Hf3ZrN2 [P63/mmc] by DFT-r2SCAN => theoretical band gap 0.0 eV
SrLa2Se4 [I-42d] by DFT-HSE06 => theoretical band gap 2.7 eV
half-Heusler ZrIrAs by DFT-HSE06 => theoretical band gap 1.1 eV
Sr2CuO2Br [R-3m] by r2SCAN+rVV10 => theoretical band gap 2.8 eV
Ba8Sb4H2O [I4/mmm] by DFT-HSE06 => theoretical band gap 1.1 eV
Zr2SnSi3 [C2221] by DFT-r2SCAN => theoretical band gap 0.0 eV
Ba8Sr23MnO32 [Pmmm] by PBE0 => theoretical band gap 4.2 eV
ZrMoO5 [C2/c] by DFT-HSE06 => theoretical band gap 3.6 eV
Pb18ZrTiO22 [I4] by HSE06+D3 => theoretical band gap 2.3 eV
TlBa7(O2)8 [Fmm2] by PBE0 => theoretical band gap 1.9 eV
HgGa4As4S [Cm] by DFT-HSE06 => theoretical band gap 1.2 eV
MgAl2Te4 [I-4] by an optimally tuned hybrid with spin-orbit coupling => theoretical band gap 3.2 eV
In4As3P [I-42m] by DFT-HSE06 => theoretical band gap 0.7 eV
CdZn3Te4 [I-42m] by r2SCAN+rVV10 => theoretical band gap 1.6 eV
BaPdIn2Si [I4mm] by DFT-r2SCAN => theoretical band gap 0.0 eV
NaCa7Ta32O88 [P312] by DFT-r2SCAN => theoretical band gap 0.0 eV
Cu2CdSnTe2S2 [C2] by DFT-HSE06 => theoretical band gap 0.9 eV
MgHgSi2P4 [I-4] by DFT-HSE06 => theoretical band gap 2.2 eV
Y3InO6 [Ia-3] by DFT-HSE06 => theoretical band gap 4.0 eV [experiment: Y1.5In0.5O3 (alloy, Ia-3): band gap 4.7 eV (film, UV-vis transmission)]
RhPSe [P213] by DFT-r2SCAN => theoretical band gap 1.4 eV
IrP3O9 [P-1] by DFT-HSE06 => theoretical band gap 4.3 eV
Sr3SmRhO6 [R-3c] by DFT-r2SCAN (remark: 4f levels left out) => theoretical band gap 2.5 eV
Cu8ScIn7Se8S8 [C2] by r2SCANh => theoretical band gap 1.1 eV
AlTaCl8 [Cmcm] by DFT-HSE06 => theoretical band gap 3.9 eV